Within r2SCAN+rVV10, Ag2Te in P212121 is found to have a cell volume per atom of 22.8 Å^3/atom. Measurements on Ag2Te (P21/c) find a volume of 22.56 Å³/atom (297 K, diffraction). Within r2SCAN, Ir7Ca4As6 in Im-3m is found to have a cell volume per atom of 17.1 Å^3/atom. SnPO4 in P21/c was studied in r2SCAN, where its cell volume per atom equals 13.4 Å^3/atom. Within r2SCAN, TiV4WAg2 in P4/nmm is found to have a cell volume per atom of 15.1 Å^3/atom. BiGd3O6 in C2/m was studied in r2SCAN, where its cell volume per atom equals 14.8 Å^3/atom. Within r2SCAN, ε-Ti2N in P42/mnm is found to have a cell volume per atom of 12.3 Å^3/atom. Measurements on Ti2N (P42/mnm) find a volume of 12.37 Å³/atom (diffraction). Within r2SCANh, Ba5In3HfTa3O18 in C2/m is found to have a cell volume per atom of 14.1 Å^3/atom. CsTh2As3 in P63/mmc was studied in r2SCAN+rVV10, where its cell volume per atom equals 32.6 Å^3/atom. Within r2SCAN+rVV10, Mo3CrLi4Cs4O16 in P-43m is found to have a cell volume per atom of 20.4 Å^3/atom. SnNbTaC in P-3m1 (spin polarization neglected) was studied in r2SCAN, where its cell volume per atom equals 16.9 Å^3/atom. Cu3Co4Hf4Mg3Sb7 in R3 was studied in r2SCAN, where its cell volume per atom equals 18.8 Å^3/atom. Within r2SCAN, SrPt in Fm-3m is found to have a cell volume per atom of 28.6 Å^3/atom. Within r2SCAN, Ga12SrO19 in P63mc is found to have a cell volume per atom of 10.4 Å^3/atom. Within r2SCAN, Al6MgGeP8 in Pm is found to have a cell volume per atom of 20.9 Å^3/atom. Within r2SCAN+rVV10, NaBi4S7 in P-3m1 is found to have a cell volume per atom of 25.0 Å^3/atom. InCsO2 in I-42d was studied in r2SCAN, where its cell volume per atom equals 21.0 Å^3/atom. Within HSE06, BeCu2SiSe2S2 in C2 is found to have a cell volume per atom of 18.3 Å^3/atom. SnInPd in P42/mmc was studied in r2SCAN, where its cell volume per atom equals 22.2 Å^3/atom. Within r2SCAN+rVV10, Cu4ZrTe4 in I-42m is found to have a cell volume per atom of 24.4 Å^3/atom. Rb8Cs6Si4Te3F24 in R-3m was studied in r2SCAN, where its cell volume per atom equals 25.2 Å^3/atom. Within r2SCAN, thenardite-type Ag2SO4 is found to have a cell volume per atom of 13.7 Å^3/atom. Experimentally, Ag2SO4 (Fddd) has a volume of 13.40 Å³/atom (diffraction). Pb7Ir3 in Im-3m (spin polarization neglected) was studied in r2SCAN, where its cell volume per atom equals 23.9 Å^3/atom. Sc10C5Sb4HF in P3m1 was studied in r2SCAN, where its cell volume per atom equals 16.8 Å^3/atom. Within HSE06, Li6O2Te in P-31m is found to have a cell volume per atom of 14.7 Å^3/atom. Within r2SCAN, Co7GeSi17 in P21/m is found to have a cell volume per atom of 13.6 Å^3/atom. GaKTe2 in I4/mcm was studied in r2SCAN+rVV10, where its cell volume per atom equals 31.5 Å^3/atom. Within r2SCAN, TiO2 in C2/m is found to have a cell volume per atom of 12.5 Å^3/atom. In experiments on TiO2 (P42/mnm), the volume is 10.40 Å³/atom (diffraction). Within r2SCAN, WV13Ta6S38 in P-3 is found to have a cell volume per atom of 19.2 Å^3/atom. Mg2TiSnO6 in R3 was studied in r2SCAN, where its cell volume per atom equals 10.8 Å^3/atom. HfTh2Sc15Ca6O32 in Pm was studied in r2SCAN, where its cell volume per atom equals 12.0 Å^3/atom. CuNbS3 in Pnma was studied in r2SCAN, where its cell volume per atom equals 20.0 Å^3/atom. Within PBEsol, Ti6TlB11 in R-3m is found to have a cell volume per atom of 9.4 Å^3/atom.